{"formula": "Ti₂O₃", "sg": "Immm", "case": "point defect P_{O} (site 1 of 2), 1 in 27", "xc": "MACE-MPA-0 (machine-learned potential)", "ΔE_sub [eV]": 4.81}
{"formula": "Bi₂Te₃", "sg": "R3m", "xc": "HSE06+D3", "atomic volume [Å^3/atom]": 35.1, "experimental value": "Bi2Te3 (R-3m): volume 33.87 Å³/atom (diffraction)"}
{"formula": "Sn₂PbTe₃(100)", "sg": "Immm", "case": "6.7 Å film", "xc": "PET-MAD-S 1.6 (machine-learned potential)", "specific surface energy [J m⁻²]": 0.50}
{"formula": "Ga₆InPN₃Sb₃", "sg": "Cm", "xc": "DFT-PBEsol", "remark": "doubtful: the cell and its end members may not have kept one structure", "alloy formation enthalpy from the Cm parent compounds InGa₆P₄Sb₃ and InGa₆N₄Sb₃ [meV atom⁻¹]": 59.13}
{"formula": "PdRhLa₂Ge₄(110)", "sg": "Amm2", "case": "6.2 Å film", "xc": "DFT-r2SCAN", "average nearest-neighbor distance [angstrom]": 2.595, "height difference between the highest and lowest nuclei in the film [angstrom]": 5.262, "minimum distance between any two atoms [angstrom]": 2.372}
{"formula": "IrNi3GeSi3", "sg": "R3", "xc": "DFT-PBEsol", "atomic volume [Å^3/atom]": 12.1}
{"formula": "ZnHgBeTe₃(010)", "sg": "Imm2", "case": "8.5 Å film", "xc": "DFT (LDA)", "conduction band minimum below the vacuum level [eV]": 3.91}
{"formula": "CdSnF6", "sg": "P4/mmm", "xc": "GAM", "atomic volume [Å^3/atom]": 20.2, "experimental value": "CdSnF6 (R-3): volume 15.06 Å³/atom (diffraction)"}
{"formula": "NaK₂I₃(100)", "sg": "Immm", "case": "7.2 Å film", "xc": "DFT-HSE06", "average nearest-neighbor distance [angstrom]": 3.333, "height difference between the highest and lowest nuclei in the film [angstrom]": 4.973, "minimum distance between any two atoms [angstrom]": 3.091}
{"formula": "Mg8LaAg4", "sg": "I4/mmm", "xc": "DFT-PBEsol", "electronic density of states near the Fermi level (within about 0.4 eV) [states/eV per atom]": 0.517}
{"formula": "Y3CuAl3Ge2", "sg": "P31m", "case": "neutral Al vacancy, 27-atom cell, from the pure elements", "xc": "DFT-HSE06", "remark": "doubtful: it includes the strain energy of another functional's geometry", "formation energy [eV]": 1.60}
{"formula": "ordered In₀.₂₅Al₀.₇₅P₀.₇₅Sb₀.₂₅(112̄0)", "sg": "R3m", "case": "4.1 Å film", "xc": "DFT-r2SCAN", "specific surface energy [J m⁻²]": 0.60}
{"formula": "MoCa₃O₆", "sg": "R3̄", "case": "point defect S_{O} (site 1 of 2), 1 in 24", "xc": "DFT-HSE06", "computed widest band gap in the vicinity of the Fermi level [eV]": 3.238, "computed gap between the highest occupied and lowest unoccupied levels [eV]": 3.238}
{"formula": "Hf5VAg4", "sg": "Cmmm", "xc": "DFT-PBEsol", "atomic volume [Å^3/atom]": 18.5}
{"formula": "Fe₃MoZr₂", "sg": "R3̄m", "case": "point defect Nb_{Zr}, 1 in 12", "xc": "DFT-r2SCAN", "cell length a [angstrom]": 5.079, "c-axis lattice parameter [angstrom]": 12.56, "mean distance between the dopant and its 16 nearest neighbours [angstrom]": 3.003, "volume change per atom [%]": -0.624}
{"formula": "Ag₄Au(110)", "sg": "I4/mmm", "case": "4.1 Å film", "xc": "EAM (force field)", "specific surface energy [J m⁻²]": 1.02}